Computed values

[HISS+SOC] (101̄0)-oriented RbLi₂SbBr₆ surface in R3̄, slab thickness = 7.9 Å: calculated minimum direct band gap = 2.771 eV
[HSE06 hybrid DFT] Ba2LaO3 in Immm, (001) surface, 11.5 Å film: E_vac − EF = 2.65 eV
[DFT (PBEsol)] V₅Mo in C2/m: DOS within ~0.2 eV of EF = 1.408 states/eV per atom
[PBEsol0] Mg₂GeO₄ (magnesium orthogermanate) in P3̄m1: G_Hill = 69.35 GPa, Hill-averaged Young's modulus = 175.2 GPa, elastic modulus C11 = 186.1 GPa, elastic modulus C12 = 78.12 GPa, elastic modulus C13 = 65.87 GPa, elastic modulus C33 = 353.5 GPa; vs measured: Mg2GeO4 (spinel, Fd-3m): shear modulus = 110 GPa (single crystal, 298 K)
[DFT (PBEsol)] Pb₂ZnSnTe₄ in P4/mmm: volume = 30.5 Å³/atom
[DFT (PBEsol)] CaInVF₆ in P312, neutral hydrogen in an interstitial position (Hᵢ), supercell of 27 atoms: largest host-atom relaxation distance = 0.614 angstrom
[r²SCAN+rVV10] (010)-oriented Au₂GaSn₂ surface in Cmc2₁, slab thickness = 13.0 Å: E_vac − EF = 4.27 eV
[DFT (PBEsol)] Mg4ScSe5 in I4/mmm, (100) surface, 7.7 Å film: specific surface energy = 0.82 J/m²
[PET-OMAD-S (machine-learned potential)] TiAu2Sn in P4/mmm, neutral Ti-on-Sn antisite, 32-atom cell, from the pure elements: E_f = -0.40 eV
[r²SCAN+D3(BJ)] RhPt₂Zn in R3̄m: DOS within ~0.2 eV of EF = 0.691 states/eV per atom, average vF = 4.663 10⁵ m/s, spin polarization near the Fermi level = -13.03 %, largest on-site spin moment = 1.026 μ_B
[r²SCAN+D3(BJ)] ordered MoS₁.₇₅Se₀.₂₅ in P3m1, neutral vacant molybdenum site (Vac_{Mo}) (site 4 of 4), relative to the pure elements, supercell of 36 atoms: E_f = 7.14 eV
[EAM (force field)] (010)-oriented FeCo₃Pd₃ surface in Imm2, slab thickness = 8.9 Å: specific surface energy = 1.82 J/m²
[TM] B2 PdAl, gallium substituting for palladium (Ga_{Pd}), 1-in-16 replacement (remark: doubtful: it includes the strain energy of another functional's geometry): substitution energy = 1.73 eV
[AM05] (100)-oriented Ge₂Si₂C surface in Imm2, slab thickness = 5.4 Å (remark: doubtful: the cells may differ in a second way, such as a distortion that only some of them made, so their differences needn't come from the stated change): E_vac − EF = 4.53 eV
[r2SCAN meta-GGA] CaMg₁₄Hf in P4/mmm, neutral vacant magnesium site (Vac_{Mg}) (site 5 of 5), relative to the pure elements, supercell of 32 atoms: E_f = 1.10 eV
[DFT (PBEsol)] Co₃B (tricobalt boride) in Pnma: DOS within ~0.4 eV of EF = 1.071 states/eV per atom, spin polarization near the Fermi level = -54.13 %, largest on-site spin moment = 1.171 μ_B; vs measured: ordered moment = 1.116 μB (for Co, saturation magnetization)
[r2SCAN meta-GGA] Fe3PtN in Pm-3m: length of lattice vector a = 3.852 angstrom, mass per unit volume = 10.94 g/cm^3, mean NN distance = 2.086 angstrom, average bond length from Pt to its 12 closest atoms = 2.724 angstrom; vs measured: a = 3.857 Å (perovskite-like, M on 1a corner site)
[r2SCAN meta-GGA] MgSc2Si2 in P4/mbm: DOS within ~0.4 eV of EF = 0.344 states/eV per atom
[HISS] Ti₄Ni₃PtGe₄ in P4̄3m: volume = 15.2 Å³/atom
[HSE06 hybrid DFT] Sc₃RhPt₃ in R3̄, iron substituting for rhodium (Fe_{Rh}) (14-fold site), 1-in-4 replacement: DOS within ~0.4 eV of EF = 0.452 states/eV per atom, spin polarization near the Fermi level = -2.13 %, total magnetization of the cell = 3.742 μ_B, largest on-site spin moment = 3.644 μ_B
[r2SCAN meta-GGA] InGa₂P₃ in C2, neutral vacant gallium site (Vac_{Ga}) (site 1 of 2), relative to the pure elements, supercell of 36 atoms: E_f = 4.90 eV
[r2SCAN meta-GGA] In3Ga3P2Sb4 in C222: volume = 28.7 Å³/atom
[r2SCAN meta-GGA] Sc₄IrPt₂Zn in R3̄m, neutral scandium antisite on the platinum site (Sc_{Pt}), relative to the pure elements, supercell of 32 atoms: E_f = 3.31 eV
[HISS+SOC] NiYb in Pnma: calculated energy gap = 0.00 eV